With PBE, we obtain for the (100) surface of LiSnSb (Cmc21) (8.5 Å film) an ionization potential of 4.2 eV.
Calculations on a sheet of SnPtS2Se2 (C2/m) (1 layer) with PBE+D3(BJ) yield an ionization potential of 5.4 eV.
With PBE, we obtain for the (0001) surface of β-Si3N4 (P63/m) (5.9 Å film) an ionization potential of 6.1 eV.
Calculations on the (10-10) 4H-SiC surface (P63mc, hexagonal) (10.7 Å film, hydrogen-capped) with HSE06 yield an ionization potential of 5.6 eV.
With r²SCAN, we obtain for the (100) In5As3Sb2 surface (I-4m2, tetragonal) (8.9 Å film) an ionization potential of 4.8 eV.
Calculations on a sheet of Al2SeS (R3m) (1 layer) with r²SCAN+D4 yield an ionization potential of 6.3 eV.
With PW91, we obtain for the (010) SnGe2Te3 surface (Cm, monoclinic) (8.6 Å film) an ionization potential of 4.5 eV.
Calculations on the (100) surface of HfO2 (P42/nmc) (8.9 Å film) with HSE06@PBE yield an ionization potential of 6.2 eV.
With LDA, we obtain for the (100) In2GaP3 surface (Imm2, orthorhombic) (4.0 Å film) an ionization potential of 5.6 eV.
With r²SCAN, we obtain for the (001) surface of HfTiO4 (P2/c) (10.3 Å film) an ionization potential of 6.3 eV.
With PBEsol, we obtain for a (110)-oriented surface of orthorhombic tridymite (SiO2) (C2221, orthorhombic) (4.4 Å film) an ionization potential of 8.4 eV. As measured, SiO2 (amorphous) has an ionisation energy of 9.4 eV.
Calculations on a 2D sheet of BiSbSe3 with PBE+D3(BJ) yield an ionization potential of 5.6 eV.
Calculations on a (110)-oriented surface of argutite (GeO2) (12.5 Å film) with PBEsol yield an ionization potential of 7.9 eV.
Calculations on the (110) B1 PbSe surface (8.6 Å film) with r²SCAN+rVV10 yield an ionization potential of 4.8 eV.
With PBEsol, we obtain for the (10-10) surface of wurtzite CuI (P63mc) (3.6 Å film) an ionization potential of 4.6 eV. When CuI (F-43m) is measured, the ionisation energy is 5.2 eV.
With PBE, we obtain for the (11-20) GaAlNAs surface (R3m, rhombohedral) (3.5 Å film) an ionization potential of 5.3 eV.
With PBEsol, we obtain for the (100) CuCrF4 surface (Cmmm, orthorhombic) (6.8 Å film) (remark: doubtful) an ionization potential of 5.7 eV.
With PBEsol, we obtain for the (11-20) CuPt-ordered In2PAs surface (R3m, rhombohedral) (8.5 Å film) an ionization potential of 5.1 eV.
With PBE, we obtain for the (110) β-Ga2O3 surface (12.0 Å film) an ionization potential of 6.8 eV.
With PBEsol+D3, we obtain for a (11-20)-oriented slab of BeSiP2 (about 11 Å thick (on the ordered crystal's own axes), with As for the outermost P) an ionization potential of 5.1 eV.
With HSE06@PBE, we obtain for the (10-10) hexagonal GaN surface (11.0 Å film) an ionization potential of 6.5 eV. Measurements on GaN (P63mc) find an ionisation energy of 7.5 eV (p-type; sum of electron affinity and band gap).
Calculations on the (11-20) Y2Ni2BiSb surface (R3m, rhombohedral) (8.9 Å film) with PBEsol yield an ionization potential of 3.6 eV.
Calculations on the (110) chalcopyrite-type ZnSnSb2 surface (9.0 Å film) with r²SCAN yield an ionization potential of 4.7 eV.
Calculations on a 2D sheet of In2SeS (R3m, rhombohedral) (1 layer) with LDA (remark: doubtful) yield an ionization potential of 6.3 eV.
With PBE, we obtain for the point defect As_S in a sheet of GaS (1 in 18) an ionization potential of 5.6 eV.
With PBE+D4, we obtain for the (100) NaCuSe surface (P4/nmm, tetragonal) (10.1 Å film) an ionization potential of 3.5 eV.
With r²SCAN+D3(BJ)-ATM, we obtain for a 2D sheet of 3R-WS2 (R3m, rhombohedral) (4 layers) (remark: doubtful) an ionization potential of 5.2 eV. As measured, WS2 (R3m) has an ionisation energy of 5.74 eV (film, 1 layer).
With MS2, we obtain for the (110) zincblende MgO surface (11.4 Å film) an ionization potential of 5.6 eV. In experiments on MgO (Fm-3m), the ionisation energy is 9.1 eV (UPS).
With LDA, we obtain for a 2D sheet of Bi4S3Te3 (Cm, monoclinic) (1 layer) (remark: doubtful) an ionization potential of 5.5 eV.
With HSE06, we obtain for the (110) SC16 GaAs surface (Pa-3, cubic) (4.9 Å film) (remark: doubtful: the cells may differ in a second way, such as a distortion that only some of them made, so their differences needn't come from the stated change) an ionization potential of 5.3 eV. When GaAs (F-43m) is measured, the ionisation energy is 5.49 eV ((110) face, photothreshold).
With revPBE+D3(BJ), we obtain for a 2D sheet of berndtite (SnS2) (P-3m1, trigonal) (1 layer) an ionization potential of 7.0 eV. In experiments on SnS2 (P-3m1), the ionisation energy is 6.44 eV (single crystal, 300 K, slight surface contamination, possible band bending, XPS).
Calculations on a (111)-oriented surface of cuprite (Cu2O) (10.0 Å film) with PBE yield an ionization potential of 4.8 eV. In the lab, it shows an ionisation energy of 5.54 eV (cuprite, simple cubic, (111) face, 300 K, photoemission with 6 eV laser light).